First-principles data

Hf3S4Se2 (P-3m1, #164), +1.5% isotropic strain within the (0001) plane by PBE+D3(BJ) → average volume per atom 22.9 Å3/atom
Ni3Sn (Pmmn, #59) by DFT-PBEsol → calculated energy band gap 0.00 eV [observed: Ni3Sn (P63/mmc): band gap = 0 eV (a metal, no gap)]
CuAu-I GaAlAs2, +1% isotropic strain within the (001) plane by DFT-PBE → calculated energy band gap 0.75 eV
monoclinic disilver telluride, (001) in-plane biaxial strain of +4.5%, no out-of-plane cell relaxation by DFT-PBE → strain energy 26.57 meV/atom, mean in-plane stress (negative in compression) 3.102 GPa
HfZrN2 (P4/mmm, #123) by PET-MAD-S 1.6 (machine-learned potential) (remark: without LO-TO splitting) → top zone-centre optical mode 493 cm-1
RuCS (Pmn21, #31) by PET-MAD-S 1.6 (machine-learned potential) → average volume per atom 11.8 Å3/atom
Gd2HgSi3 (P6/mmm, #191) by PBE+U → average volume per atom 21.1 Å3/atom
MgIrP2 (R3m) by DFT-PBE → average volume per atom 21.0 Å3/atom
Ba2ScNbO6 (P4/mmm, #123), -1% isotropic strain within the (001) plane by DFT-PBEsol (remark: doubtful) → direction-averaged hole mass mh (harmonic mean) 1.616 m₀
GeSiN2O (Cm, #8) by DFT-PBE → average volume per atom 13.1 Å3/atom
AgAl4 (P-6m2, #187), +2% isotropic strain within the (11-20) plane by EAM (force field) (remark: doubtful: it relaxed to a cell whose proportions differ from the given one's by over 8%) → average volume per atom 17.3 Å3/atom
AuFeC2O6 (R-3, #148) by MACE-MPA-0 (machine-learned potential) (remark: not the ground state; doubtful: it relaxed to a cell whose proportions differ from the given one's by over 8%) → lowest zone-center optical phonon frequency (negative if imaginary) 47.29 cm-1
RbNaTa2O6 (P4/mmm, #123) by SevenNet-l3i5+D3(BJ) (machine-learned potential) → elastic stiffness coefficient c44 68.57 GPa, polycrystalline Poisson's ratio ν (Hill average) 0.270, speed of sound (longitudinal, polycrystalline) 6.731 km/s, transverse wave speed cT in a polycrystalline solid 3.781 km/s, Debye temperature ΘD from the average sound velocity 534.6 K
LuPtSn (P-62m, #189), +3% isotropic strain within the (0001) plane by DFT-PBE → average volume per atom 21.6 Å3/atom
AgAl3 (P4/mmm, #123) by EAM (force field) (remark: without LO-TO splitting) → top zone-centre optical mode 280 cm-1
PdNiSi2 (Pm, #6) by MACE-MPA-0 (machine-learned potential) → bulk modulus K 153 GPa